{"formula": "rhombohedral SnTi5N8", "sg": "R-3m, rhombohedral", "case": "lattice fixed to that of SnGe5N8", "xc": "GGA-PBEsol", "CBM effective mass [m0]": 0.41}
{"formula": "tetragonal CsPbFBr2", "sg": "P4/mmm, tetragonal", "case": "uniaxial strain ε = -0.75% along [110]", "xc": "LDA", "CBM effective mass [m0]": 0.20}
{"formula": "Hf3Si3N8", "sg": "R3", "xc": "GGA-PBEsol", "CBM effective mass [m0]": 1.05}
{"formula": "ScGaN2", "sg": "R-3m", "xc": "WC", "CBM effective mass [m0]": 0.49}
{"formula": "orthorhombic Ba3HfTi2O9", "sg": "Amm2, orthorhombic", "xc": "r²SCAN", "CBM effective mass [m0]": 0.97}
{"formula": "tetragonal TeBr2", "sg": "P42/mnm, tetragonal", "xc": "rev-vdW-DF2", "CBM effective mass [m0]": 0.35}
{"formula": "monoclinic Tl3AlGa2S3Se3", "sg": "Cm, monoclinic", "xc": "r2SCAN+D3(BJ)", "CBM effective mass [m0]": 0.13}
{"formula": "cubic SrTiO3", "sg": "Pm-3m, cubic", "case": "under biaxial strain of -1.5% in the (111) plane", "xc": "RPBE", "CBM effective mass [m0]": 0.56, "measured": "SrTiO3 (Pm-3m): electron mass 1.5 mₑ (a cyclotron mass, at a low temperature, by quantum oscillations, on electron-doped single crystals)"}
{"formula": "trigonal W2S3Se", "sg": "P3m1, trigonal", "case": "uniaxial strain ε = +2% along [11-20]", "xc": "GGA-PBE", "remark": "doubtful", "CBM effective mass [m0]": 0.53}
{"formula": "monoclinic Al2Sc3N5", "sg": "C2/m, monoclinic", "xc": "GGA-PBEsol", "CBM effective mass [m0]": 0.32}
{"formula": "rhombohedral Mg2CdZn2O5", "sg": "R3m, rhombohedral", "case": "under biaxial strain of +2.25% in the (10-10) plane", "xc": "LDA", "CBM effective mass [m0]": 0.17}
{"formula": "Mg2TiSiO6", "sg": "R3", "xc": "GGA-PBE", "CBM effective mass [m0]": 2.06}